DFT results

compound	space group	system	functional	remark	result	measured
tetragonal ordered Ta0.8Nb0.2C	I4/mmm	-	optB88-vdW	-	formation energy per atom -0.7 eV atom⁻¹	-
rhombohedral TaNb3CN3	R3m	-	LDA	-	DOS near EF (about ±0.2 eV) 0.419 states/eV per atom	-
trigonal ordered GaTe0.25Se0.75	P3m1	-1% biaxial strain in the (0001) plane	PET-MAD-S 1.6+D3(BJ) (machine-learned potential)	-	strain energy 1.813 meV per atom; avg. in-plane stress (+ = tension) -1.141 GPa	-
cubic SrSnO3	Pm-3m	on the lattice of BaSnO3	LDA	-	GH 88.35 GPa; Young's modulus E in the Hill approximation 217.4 GPa; C11 264.4 GPa; C12 69.49 GPa; C44 82.76 GPa	-
trigonal Mo2SSe2Te	P3m1	-2.25% uniaxial strain along [0001]	PBEsol	-	calculated direct gap Eg,dir 0.830 eV	-
rhombohedral ordered Cd0.5Hg0.5S	R3m	-0.5% uniaxial strain along [11-20]	Stillinger-Weber (force field)	-	lowest optical phonon frequency at Γ (imaginary shown as negative) 74.35 1/cm	-
HfSnZr2O6Se2	Fmm2	-	r2SCAN	-	atomic volume 16 Å³/atom	-
monoclinic SnSi5	P21/m	+2% biaxial strain in the (001) plane, other dimensions held	LDA	-	calculated direct gap Eg,dir 0.236 eV	-
beta′-MgAg	-	+1.5% biaxial strain in the (111) plane	PBEsol	-	atomic volume 18 Å³/atom	unstrained MgAg (Pm-3m): volume = 18.00 Å³/atom (diffraction)
hexagonal NbMo2ReS8	P-6m2	-2.25% biaxial strain in the (0001) plane	PBE+D3(BJ)	-	unit-cell parameter a 3.129 Å; c-axis lattice parameter 23.92 Å; density ρ 5.956 g/cm3; ⟨dNN⟩ 2.403 Å; minimum first-shell coordination distance d_min of Mo 2.394 Å; first-shell Mo bond distance (max.) 2.398 Å	-
MnPbO4	Cmmm	-	LDA+U	without LO-TO splitting	top zone-centre optical mode 710 1/cm	-
trigonal In5GaTe2Se4	P3m1	-	PBE+D3(BJ)	doubtful: the gap is so narrow that the bands may be crossed or inverted	calculated VBM–CBM gap 0.1 eV	-
tetragonal NbAl2	I4/mmm	-	PW91	-	DOS near EF (about ±0.2 eV) 0.719 states/eV per atom; mean Fermi velocity ⟨vF⟩ 4.474 10⁵ m/s	-
monoclinic KFeTe2	C2/c	-	HSE06	doubtful: the step to a band edge, which was taken from another method's bands, may not hold here	calculated direct gap Eg,dir 1.450 eV	-
monoclinic Sc3BN4	P21/m	-	r2SCAN	-	atomic volume 11 Å³/atom	-
infinite-layer CaCuO2	-	-	MS2	-	calculated VBM–CBM gap 0.0 eV	band gap = 1.5 eV
tetragonal NaBH4	P42/nmc	-	GW (G₀W₀@PBE)	-	calculated VBM–CBM gap 9.2 eV	-
orthorhombic Pd3Zn3As2	Pmm2	-	MACE-MPA-0 (machine-learned potential)	-	lowest optical phonon frequency at Γ (imaginary shown as negative) -28.38 1/cm	-
CdZnSnO4	Pmma	-	r2SCAN	-	formation energy per atom -1.6 eV atom⁻¹	-
tetragonal In2GaAlAs4	P-4m2	-	r2SCAN	-	density ρ 5.094 g/cm3; ⟨dNN⟩ 2.515 Å; unit-cell parameter a 4.158 Å; c-axis lattice parameter 11.80 Å; mean distance d_avg of the 4 nearest atoms from the As site 2.551 Å	-
tetragonal ordered CdS0.5Se0.5	P-4m2	+2% uniaxial strain along [100], other dimensions held	HSE06@PBE	-	calculated direct gap Eg,dir 1.418 eV	-
orthorhombic Fe2CoPd	Cmmm	-	PBEsol	-	density ρ 9.492 g/cm3; ⟨dNN⟩ 2.569 Å; unit-cell parameter a 5.189 Å; c-axis lattice parameter 2.599 Å; mean distance d_avg of the 12 nearest atoms from the Pd site 2.578 Å	-
orthorhombic Al3PAsSb	Imm2	-	rev-vdW-DF2	-	atomic volume 25 Å³/atom	-
WMo3Se8	Pmm2	-	rev-vdW-DF2	-	formation energy per atom -0.7 eV atom⁻¹	-